When ScAuGe (P-6m2, No. 187) is calculated with r2SCAN, the bulk modulus B_0 is 112 GPa.
We ran r2SCAN on GeSi2O6 (Fdd2, No. 43) and found that its atomic volume is 15.1 A^3/atom.
When Swarts reagent (R-3, No. 148) is calculated with r2SCAN+rVV10, the crystallographic density D_x is 4.54 g cm⁻³, the energy relative to competing phases is 37 meV/atom and the cohesive energy is 3.84 eV/atom. As measured, SbF3 (Ama2) has a cohesive energy of 352 kcal/mol (298 K). As measured, SbF3 (orthorhombic, Ama2) has a density of 4.379 g/cm³ (294 K).
We ran r2SCAN on KNaPdTe2 (Imm2, No. 44) and found that its atomic volume is 30.4 A^3/atom.
When ScPaF8 (P422, No. 89) is calculated with r2SCAN+rVV10, the atomic volume is 11.8 A^3/atom.
When iron dibromide (Pnnm, No. 58) is calculated with r2SCAN+U+rVV10, the magnetization M is 0.00 μ_B/atom. Experimentally, FeBr2 (P-3m1) has a saturation moment per atom of 1.416 μB (in a saturating field, 4.2 K, magnetization above the metamagnetic transition at 3.15 T).
We ran r2SCAN+U fit to orders, Monte Carlo on Co3Fe9O16 (P-4m2) (transition: Curie) and found that its Curie point from a fit to magnetic orderings is 322 K. In experiments on Co0.75Fe2.25O4 (alloy, spinel, Fd-3m), the Curie temperature is 530 °C.
We ran r2SCAN on CaMg4ZnP4 (P3m1, No. 156) and found that its ΔH_f is -0.90 eV/atom.
When MoSbO4 (I41md, No. 109) is calculated with r2SCAN+U, the site magnetic moment (max.) is 1.68 μ_B, the magnetization is 0.00 T and the E(lowest non-FM order) − E(FM) is -39 meV per magnetic atom.
We ran r2SCAN on LiMgMn6O8 (Fm-3m) and found that its atomic volume is 10.2 A^3/atom.
We ran r2SCAN on U2Si (Pnma, No. 62) and found that its crystallographic density D_x is 13.26 g cm⁻³, its cohesive energy is 5.51 eV/atom and its electronic DOS g(E_F) is 1.43 per eV per atom.
When CsLuZnTe3 (Cmcm, No. 63) is calculated with r2SCAN, the ΔH_f is -1.26 eV/atom.
We ran r2SCAN on ScNi2Be3 (P6/mmm, No. 191) (remark: the magnetic order is undecided) and found that its site magnetic moment (max.) is 0.08 μ_B, its magnetization is 0.06 T, its unsigned degree of spin polarisation at E_F is 18 % and its E(lowest non-FM order) − E(FM) is 1.4 meV per magnetic atom.
When PbTa2O6 (C2/c) is calculated with PBE, the atomic volume is 13.6 A^3/atom.
When SrCrAcO4 (I4mm, No. 107) is calculated with r2SCAN+U, the atomic volume is 13.9 A^3/atom.
We ran a learned potential, which relaxed it where DFT didn't on Cs3Mn2F9 (C2, No. 5) and found that its average atomic volume at the MLIP-relaxed geometry is 18.51 A^3/atom, its E_form (relaxed and evaluated with an ML potential) is -2.907 eV/atom and its E_hull (ML potential only, no DFT relaxation) is 58 meV/atom.
When PbLaO2Cl (Cmcm, No. 63) is calculated with DD-r2SCANH with spin-orbit coupling, the smallest vertical gap relative to the band gap E_g, both from DD-r2SCANH is 0.50 eV.
When Sr2Pd3O8 (C2/m, No. 12) is calculated with PBE, the crystallographic density D_x is 5.60 g cm⁻³ and the cohesive energy is 4.27 eV/atom.
When ZrPd4Cd3 (Im-3m, No. 229) is calculated with r2SCAN, the crystallographic density D_x is 10.27 g cm⁻³, the cohesive energy is 3.62 eV/atom and the electronic DOS g(E_F) is 0.579 per eV per atom.
We ran r2SCAN+rVV10 on RbAg2VS4 (Ama2, No. 40) (gap: HSE06, wavelength: 589, thickness: 500) and found that its computed Kane energy at the minimum direct band gap is 0.01 eV.
We ran r2SCAN on LiInO2 (I41/amd) and found that its ΔH_f is -1.95 eV/atom.
We ran r2SCAN on CdP2 (Pna21) and found that its crystallographic density D_x is 4.12 g cm⁻³, its energy relative to competing phases is -45 meV/atom and its cohesive energy is 2.82 eV/atom. In the lab, it shows a density of 4.19 g/cm³ (α, single crystal, directly measured density).
When Pu2C3-type dicerium tricarbide is calculated with PBE, the magnetization M is 0.00 μ_B/atom.
We ran r2SCAN on NaLiS2O7 (P1) and found that its magnetization M is 0.00 μ_B/atom.
We ran r2SCAN on V2CO (R-3m, No. 166) and found that its magnetization M is 0.00 μ_B/atom.
When Rh12As7 (P-6, No. 174) is calculated with PBE, the crystallographic density D_x is 10.38 g cm⁻³, the energy relative to competing phases is 66 meV/atom, the cohesive energy is 5.10 eV/atom and the electronic DOS g(E_F) is 0.65 per eV per atom.
When TlBiCu2O4 (Imm2) (element: Cu) is calculated with r2SCAN+U+V, the average Hubbard interaction ⟨U⟩ by the linear-response (LR) method at the r2SCAN level is 7.25 eV and the average metal–ligand intersite Hubbard V from linear response (r2SCAN) is 0.86 eV.
When MgPd2Ag (I4/mmm, No. 139) is calculated with r2SCAN, the bulk modulus B_0 is 123 GPa.
When phosphammite ((NH4)2HPO4) is calculated with r2SCAN+rVV10, the magnetization M is 0.00 μ_B/atom.
When thallium iodate (R3m, No. 160) is calculated with HSE06, the magnetization M is 0.00 μ_B/atom.
We ran r2SCAN+U+rVV10 on ZnFeOCl3 (P21, No. 4) and found that its magnetization M is 0.00 μ_B/atom.
When rubidium tetrafluoroaluminate (I41/a, No. 88) is calculated with PBE, the magnetization M is 0.00 μ_B/atom.